{"formula": "Pt3Ti5", "sg": "#115", "xc": "HSE06", "calculated bandgap energy [eV]": 0.0}
{"formula": "Zr2O", "sg": "#164", "xc": "PET-OMAD-S (machine-learned potential)", "elastic stiffness constant C44 [GPa]": 82.64, "isotropic Poisson ratio (VRH)": 0.284, "speed of sound (longitudinal, polycrystalline) [km s⁻¹]": 6.154, "transverse sound velocity vt of the polycrystalline aggregate [km s⁻¹]": 3.377, "Debye temperature from elastic constants [K]": 449.0}
{"formula": "CoHf3", "sg": "#63", "xc": "r²SCAN", "volume [Å3/atom]": 19}
{"formula": "TiK2Br4I2", "sg": "#12", "xc": "r²SCAN", "average distance from the K site to its 12 nearest neighbors [Å]": 3.839}
{"formula": "europium diselenide", "sg": "#129", "case": "keeping the LaSe2 lattice", "xc": "PBEsol", "magnetic moment [μB/atom]": 2.1, "lab value": "unstrained EuSe2 (tetragonal, I4/mcm): saturation moment per atom = 2.333 μB (single crystal, in a saturating field, 2 K, isothermal magnetisation)"}
{"formula": "GaCo2Fe", "sg": "#225", "xc": "HISS", "DOS near EF (about ±0.2 eV) [states/eV per atom]": 0.394, "spin polarization around the Fermi energy [%]": -46.05, "largest local magnetic moment (spin contribution) [Bohr magnetons]": 3.350}
{"formula": "ZrTiTa2Nb4Ge4", "sg": "Pmm2", "xc": "MACE-MPA-0 (machine-learned potential)", "remark": "without LO-TO splitting", "maximum zone-center phonon frequency (no LO-TO splitting) [1/cm]": 279}
{"formula": "Fe3U2Ge", "sg": "#194", "xc": "LDA", "DOS near EF (about ±0.4 eV) [states/eV per atom]": 1.681}
{"formula": "FeMn3B3C", "sg": "#6", "case": "+2.4% isotropic strain within the (001) plane", "xc": "PET-OMat-S (machine-learned potential)", "ΔE vs. the undeformed cell [meV atom⁻¹]": 11.77, "average in-plane stress (σxx + σyy)/2 (tensile > 0) [GPa]": 9.557}
{"formula": "AuAgPt6", "sg": "#123", "case": "+3% isotropic strain within the (001) plane", "xc": "EAM (force field)", "ΔE vs. the undeformed cell [meV atom⁻¹]": 13.63, "average in-plane stress (σxx + σyy)/2 (tensile > 0) [GPa]": 4.218}
{"formula": "PdCoCaGe2", "sg": "#119", "xc": "LDA", "remark": "doubtful: it includes the strain energy of another functional's geometry", "E_form [eV/atom]": -0.6}
{"formula": "L12 trinickel aluminide", "xc": "r²SCAN", "volume [Å3/atom]": 11}
{"formula": "Pd4Co4Mn", "sg": "#139", "xc": "r²SCAN", "elastic stiffness constant C13 [GPa]": 151.3, "elastic stiffness constant C33 [GPa]": 220.9, "elastic stiffness constant C44 [GPa]": 90.93, "largest local magnetic moment (spin contribution) [Bohr magnetons]": 4.065, "isotropic Poisson ratio (VRH)": 0.341, "speed of sound (longitudinal, polycrystalline) [km s⁻¹]": 5.059}
{"formula": "iridium monosilicide", "sg": "#194", "xc": "PET-MAD-S 1.6 (machine-learned potential)", "bulk elastic modulus [GPa]": 216}
{"formula": "SnNaScS4", "sg": "#74", "xc": "AM05", "directionally averaged hole effective mass (harmonic mean) [m0]": 1.001}
{"formula": "Ti2Cu3", "sg": "Cmcm", "case": "+4.5% shear strain between [001] and [100]", "xc": "EAM (force field)", "remark": "doubtful: it relaxed to a cell whose proportions differ from the given one's by over 8%", "ΔE vs. the undeformed cell [meV atom⁻¹]": 7.111, "shear stress τ [GPa]": 3.487}
{"formula": "Al3Ni2Ru4Ti3", "sg": "#164", "case": "ordered, space group P-3m1, 67% unlike pairs", "xc": "OFR2", "remark": "doubtful: it includes the strain energy of another functional's geometry", "E_form [eV/atom]": -0.8}
{"formula": "Zn2Cd2SeTe3", "sg": "#42", "xc": "PET-OMAD-S (machine-learned potential)", "remark": "without LO-TO splitting", "maximum zone-center phonon frequency (no LO-TO splitting) [1/cm]": 190}
{"formula": "GaIn3TeS3", "sg": "#6", "case": "+1% biaxial strain in (001), no Poisson relaxation", "xc": "MS-PBEl", "calculated bandgap energy [eV]": 1.4}
{"formula": "fcc palladium", "case": "-0.75% isotropic strain within the (111) plane", "xc": "r²SCAN", "DOS near EF (about ±0.2 eV) [states/eV per atom]": 2.152, "avg. Fermi velocity vF [10⁵ m/s]": 2.931, "ΔE vs. the undeformed cell [meV atom⁻¹]": 1.235, "average in-plane stress (σxx + σyy)/2 (tensile > 0) [GPa]": -1.981}
{"formula": "NiAg2GeSe4", "sg": "#82", "case": "ferromagnetic order", "xc": "r²SCAN", "magnetic moment [μB/atom]": 0.2}
{"formula": "Sc4SnPTe2", "sg": "P2/m", "xc": "r²SCAN", "crystallographic density Dx [g/cc]": 5.088, "average nearest-neighbor distance ⟨dNN⟩ [Å]": 2.795, "lattice parameter a [Å]": 7.051, "unit-cell edge length b [Å]": 4.031, "cell parameter along the c axis [Å]": 7.102, "cell angle beta (conventional cell) [deg]": 109.1}
{"formula": "Lu6Se5", "sg": "C2/m", "xc": "PBEsol", "DOS near EF (about ±0.4 eV) [states/eV per atom]": 0.516, "Hill shear modulus [GPa]": 37.03, "Hill Young's modulus EH [GPa]": 96.80, "isotropic Poisson ratio (VRH)": 0.307, "speed of sound (longitudinal, polycrystalline) [km s⁻¹]": 3.701, "transverse sound velocity vt of the polycrystalline aggregate [km s⁻¹]": 1.953}
{"formula": "Ta2Li2SeTe3", "sg": "#156", "case": "under 1 GPa", "xc": "PBEsol", "CBM effective mass [m0]": 0.41}
{"formula": "silicon disulfide", "sg": "#205", "xc": "B3LYP", "remark": "doubtful: the k-mesh, or the interpolation on it, may be too coarse", "calculated bandgap energy [eV]": 0.4}
{"formula": "TiO3", "sg": "#63", "xc": "GFN1-xTB (tight binding)", "directionally averaged hole effective mass (harmonic mean) [m0]": 1.576}
{"formula": "high-pressure clinoenstatite (MgSiO3)", "sg": "C2/c", "case": "-1% biaxial strain in the (100) plane", "xc": "PBEsol", "strong-absorption edge at α = 10 × 10⁴ cm⁻¹ [eV]": 6.354, "reflectance at 589 nm [%]": 7.526, "real part of the complex refractive index at 589 nm": 1.756, "imaginary refractive index (589 nm)": 0.000, "real part of the complex refractive index at 193 nm": 2.027, "imaginary refractive index (193 nm)": 0.156, "lab value": "unstrained MgSiO3 (clinoenstatite): refractive index = 1.654 (at 589 nm, single value for biaxial crystal)"}
{"formula": "ScSbTe3", "sg": "#36", "xc": "r²SCANh", "calculated smallest valence-to-conduction band gap at the same k-point [eV]": 1.538}
{"formula": "Mo3PtS4Te4", "sg": "R3m", "xc": "r²SCAN", "E_form [eV/atom]": -0.5}
{"formula": "InPtTi", "sg": "#189", "xc": "AM05", "remark": "doubtful: it includes the strain energy of another functional's geometry", "E_form [eV/atom]": -0.6}
{"formula": "TaHf2S5Te", "sg": "#156", "case": "+0.8% isotropic strain within the (0001) plane", "xc": "r²SCAN", "DOS near EF (about ±0.2 eV) [states/eV per atom]": 0.354}
{"formula": "Ag5Pd4", "sg": "#12", "case": "+1.5% isotropic strain within the (001) plane", "xc": "r²SCAN", "DOS near EF (about ±0.2 eV) [states/eV per atom]": 0.321, "ΔE vs. the undeformed cell [meV atom⁻¹]": 3.476, "average in-plane stress (σxx + σyy)/2 (tensile > 0) [GPa]": 2.177}